Hf6CoPd2(010) surface (space group Amm2), slab thickness = 6.9 Å / DFT-PBEsol / surface energy: 1.69 J/m2
Fe5Si (space group P-3m1), (11-20) surface, 3.9 Å film / HSE12s / net moment: 2.55 μB/atom
W4Mo2C3 (space group Cm), (010) surface, 9.0 Å film / DFT-HSE06 / density of states within about 0.2 eV of the Fermi level: 0.531 states/eV per atom
Sn5Ge4Si3 (space group Cm), neutral Si-on-Sn antisite defect (next to 1 Ge, 1 Si and 2 Sn), 36-atom cell, chemical potentials of the pure elements / DFT-PBEsol / defect formation energy: -0.30 eV
HfTaNb (space group P3m1), substitutional vanadium impurity at the Nb site, 1 out of 9 / DFT-PBEsol / density of states within about 0.4 eV of the Fermi level: 1.269 states/eV per atom
germanous oxide (space group Pca21), nanosheet, 2-layer / r²SCAN+rVV10 / calculated smallest direct gap: 2.632 eV
Rb2SnSb2 (space group Ibam), neutral Rb vacancy defect, supercell size: 30 atoms / DFT-r2SCAN / net spin moment of the cell: 0.998 μB / largest spin moment on one atom: 0.110 μB
Mg3Cd2Zn3O8 (space group P3m1), neutral O vacancy (site 6 of 8), 64-atom cell, from the pure elements / DFT-PBEsol / defect formation energy: 3.97 eV
LaRhCoAs2 (space group P4/nmm), substitutional Ga impurity at the As site (5-fold site), 12.5% Ga-doped / PBEsol+DMFT / largest lasting moment of a d shell in the paramagnet: 0.160 μB / largest instantaneous moment of a d shell: 1.388 μB
TaW2Mo4(010) surface (space group Cm), slab thickness = 6.3 Å / DFT-r2SCAN / density of states within about 0.2 eV of the Fermi level: 0.848 states/eV per atom
Sc3Sb2Te (space group P63/mmc), neutral interstitial Te, supercell size: 48 atoms / DFT-r2SCAN / largest shift of a host atom: 0.500 Å
thortveitite-type manganese(II) diarsenate / DFT-HSE06 (remark: not the ground state) / volume: 12.7 Å³/atom; vs observed: volume 12.57 Å³/atom (295 K, diffraction)
orthorhombic calcium zirconium trioxide (space group Pnma), substitutional C impurity at the O site (3-fold site), 1 out of 24 / HISS / calculated widest gap near the Fermi level: 2.664 eV / calculated gap between filled and empty levels: 2.664 eV / net spin moment of the cell: 2 μB / largest spin moment on one atom: 1.210 μB
BaPdAlSi2(100) surface (space group I-4m2), slab thickness = 8.6 Å / v2-sregTM / work function: 3.53 eV
Ga4TeSe3 (space group Pmn21), neutral Te vacancy, 32-atom cell / MN12-SX / calculated widest gap near the Fermi level: 0.678 eV / calculated gap between filled and empty levels: 0.678 eV
YInI6 (space group C2), nanosheet, 2-layer / r²SCAN+D3(BJ) / ionization energy: 6.72 eV
fluorite plutonia, neutral interstitial O, supercell size: 24 atoms / DFT-r2SCAN (remark: doubtful) / density of states within about 0.4 eV of the Fermi level: 0.570 states/eV per atom / spin polarisation near the Fermi level: 100 %
Sr3IrN3 (space group P63/m) / DFT-PBEsol / volume: 18.8 Å³/atom
Mo3Te4 (space group R-3), Au substituting for Mo, 1 in 12 / DFT-r2SCAN / substitution energy: 1.29 eV
CrAl4, slab model of the (101) surface, t_film ≈ 12 Å, surface ∥ parent {215}_tet, Au replacing the outermost Al / DFT-PBEsol / mean distance to the nearest neighbour: 2.602 Å / height between the outermost atoms: 11.39 Å / distance from a replaced site to the nearest atom of the rest of the film: 2.564 Å
ZrTa2NbN4(110) surface (space group P4mm), slab thickness = 11.0 Å / DFT-HSE06 (remark: doubtful) / density of states within about 0.2 eV of the Fermi level: 0.227 states/eV per atom
Ni3Pd3InSn (space group Pm) / OFR2 / density of states within about 0.4 eV of the Fermi level: 0.969 states/eV per atom
Fe2Co4CGe2(101) surface (space group I4/mmm), slab thickness = 12.4 Å / DFT-r2SCAN / density of states within about 0.2 eV of the Fermi level: 0.808 states/eV per atom / spin polarisation near the Fermi level: -42.20 % / largest spin moment on one atom: 2.557 μB
NbVNi6 (space group Pmm2) / DFT-PBEsol / density of states within about 0.4 eV of the Fermi level: 0.777 states/eV per atom
Ta2W(110) surface (space group Cmcm), slab thickness = 9.4 Å / DFT-HSE06 / calculated band gap: 0.00 eV
ZrTaC2(001) surface (space group P4/nmm), slab thickness = 9.1 Å / DFT-PBEsol / work function: 3.34 eV
W2OsTe4 (space group P-1) / r²SCAN+rVV10 (remark: doubtful: it includes the strain energy of another functional's geometry) / energy of formation: -0.12 eV/atom
L12 Fe3Ga / DFT-HSE06 / net moment: 2.03 μB/atom
Ag2HfCl6 (space group P-31m) / r²SCAN+D3(BJ) (remark: doubtful) / hole mass (harmonic mean over directions): 1.916 m_e
MnCo2Ge (space group Fm-3m), substitutional Li impurity at the Ge site, 1 out of 8 / DFT-r2SCAN / substitution energy: 2.15 eV
tin sesquiselenide (space group P-3m1), nanosheet, 1L / optB88-vdW / energy of formation: -0.29 eV/atom
Zr6RuS (space group P-1) / DFT-r2SCAN / lattice constant a: 5.264 Å / lattice constant b: 5.924 Å / lattice constant c: 5.927 Å / density: 6.704 g/cm³ / mean distance to the nearest neighbour: 2.509 Å / mean distance from Zr to its nearest neighbour: 2.506 Å